Computed values

Calculations on ordered Ge0.4Sn0.6 (space group R-3m) with PBEsol yield a cell volume per atom of 30.1 Å³ per atom. With LDA, we obtain for antifluorite Na2S (space group Fm-3m) (-0.8% biaxial strain in the (001) plane) a cell volume per atom of 21.5 Å³ per atom. In the lab, unstrained Na2S (Fm-3m) shows a volume of 23.39 Å³/atom (diffraction). With r²SCAN, we obtain for KNaAl2Te4 (space group I422) (ε_[001] = -3%, uniaxial) a cell volume per atom of 30.6 Å³ per atom. Calculations on Ag2InGaS4 (space group I-4) with PET-OMat-S (machine-learned potential) yield a cell volume per atom of 23.6 Å³ per atom. With PET-OMat-S (machine-learned potential), we obtain for L12 Fe3Ga a cell volume per atom of 12.2 Å³ per atom. In the lab, it shows a volume of 12.67 Å³/atom (diffraction). Calculations on Co2PtNiSi4 (space group Pm) (at p = 6 GPa) with PBEsol yield a cell volume per atom of 12.1 Å³ per atom. Calculations on palladium with LDA yield a cell volume per atom of 14.2 Å³ per atom. In experiments on it, the volume is 14.71 Å³/atom (diffraction). With r2SCAN+D3(BJ), we obtain for lithium formate monohydrate (LiCH3O3) (remark: doubtful) a cell volume per atom of 9.2 Å³ per atom. With SevenNet-l3i5 (machine-learned potential), we obtain for CSi3O8 (space group P3m1) a cell volume per atom of 15.3 Å³ per atom. Calculations on Ti3CoPd2Ge3 (space group Amm2) with PET-OMat-S (machine-learned potential) yield a cell volume per atom of 15.2 Å³ per atom. Calculations on Zn4S3Se (space group Pm) with PET-OMAD-S (machine-learned potential) yield a cell volume per atom of 20.0 Å³ per atom. With PBE, we obtain for Li2TaNbO6 (space group R3) (+2% uniaxial strain along [0001]) a cell volume per atom of 11.0 Å³ per atom. With MACE-MPA-0 (machine-learned potential), we obtain for Au2MnSnS4 (space group I-42m) a cell volume per atom of 22.9 Å³ per atom. With PBE+D3(BJ), we obtain for indium(II) telluride (space group P-6m2) ((0001) biaxial strain, ε = +1.5%) a cell volume per atom of 35.3 Å³ per atom. In experiments on unstrained InTe (Fm-3m), the volume is 29.22 Å³/atom (diffraction). Calculations on niobium monoarsenide (space group I4_1md) with PBE yield a cell volume per atom of 17.7 Å³ per atom. In experiments on it, the volume is 17.39 Å³/atom (diffraction). Calculations on InI3O9 (space group P63) with MACE-MPA-0 (machine-learned potential) yield a cell volume per atom of 16.9 Å³ per atom. In the lab, it shows a volume of 15.97 Å³/atom (293 K, diffraction).